We ran PBEsol on ScLuO3 [No. 156] (+2.4% biaxial strain in the (0001) plane) and found that its computed lowest direct bandgap is 4.123 eV.

When ordered In0.5Ga0.5Se [No. 160] (at 6 GPa) is calculated with r2SCAN+D3(BJ), the volume strain εV is -12.57 %.

When ordered PbS0.5Se0.5 [No. 123] is calculated with PBEsol, the lowest q = 0 optical phonon frequency ν_opt (minus sign if imaginary) is 21.74 cm-1.

We ran PBEsol on La2YLuO6 [No. 156] (-2.25% biaxial strain in the (0001) plane) and found that its E_strain is 13.14 meV per atom and its direction-averaged in-plane stress σip (positive for tension) is -6.599 GPa.

When unstrained Mo6SnS8 (R-3) is measured, the volume is 18.43 Å³/atom (diffraction). We ran GFN1-xTB (tight binding) on Chevrel-phase Mo6SnS8 (+0.8% uniaxial strain along [0001]) and found that its average volume per atom is 18.8 A^3/atom.

We ran rVV10 on TaW2MoS8 [No. 187] and found that its computed band gap Eg is 0.00 eV.

We ran PBEsol on SiSb [No. 191] and found that its average volume per atom is 22.1 A^3/atom.

When ordered Ta0.5Nb0.5C [No. 174] (at 8 GPa) is calculated with SCAN, the density of electronic states g(E) within roughly 0.4 eV on either side of the Fermi level is 0.500 states/eV per atom.

When ordered Hf0.5Zr0.5 [No. 187] (+1% biaxial strain in the (0001) plane) is calculated with PBEsol, the unit-cell parameter a is 3.200 angstrom, the c is 5.025 angstrom, the density is 10.05 g cm⁻³, the average nearest-neighbor distance ⟨dNN⟩ is 3.119 angstrom, the min. Zr–1NN distance is 3.119 angstrom and the longest Zr bond length in the first coordination shell is 3.200 angstrom.

When Lu3V3C5 [No. 194] is calculated with PBE, the average volume per atom is 13.2 A^3/atom.

We ran PET-OMAD-S (machine-learned potential) on Cs3AuTe [P63/mmc] (remark: without LO-TO splitting) and found that its top zone-centre optical mode is 122 cm-1.

We ran r2SCAN on Ce2ZnZrO6 [No. 225] and found that its magnetization M is 0.20 μ_B/atom.